Computed values

Calculations on ordered Al₀.₅Ga₀.₅NbSb (space group P-4m2, #115) with HSE06 yield a calculated energy band gap of 0.00 eV.
Calculations on Al₄NiPdRu₄ (space group Amm2, #38) (-0.5% uniaxial strain along [001]) with PBEsol yield a calculated energy band gap of 0.00 eV.
With HSE12s, we obtain for silicon phosphide (space group R3m, #160) (at 2 GPa) a calculated energy band gap of 0.35 eV. Measurements on SiP (Cmc21) at ambient pressure find a band gap of 1.71 eV.
With LDA, we obtain for AlCuNi (space group Imm2, #44) (on the lattice of PtCuAl) a calculated energy band gap of 0.00 eV.
Calculations on Bi₂MgSn₂ (space group Cmc2₁, #36) with PBEsol yield a calculated energy band gap of 0.00 eV.
With r²SCAN+D3(BJ), we obtain for AuGaS₂ (space group I-42m, #121) a calculated energy band gap of 2.21 eV.
With LDA, we obtain for Heusler Co₂GaV a calculated energy band gap of 0.00 eV.
With GW (G₀W₀@r²SCAN), we obtain for O₂S₂Sb₄SeTe (space group Cm, #8) (-2% uniaxial strain along [010]) a calculated energy band gap of 1.12 eV.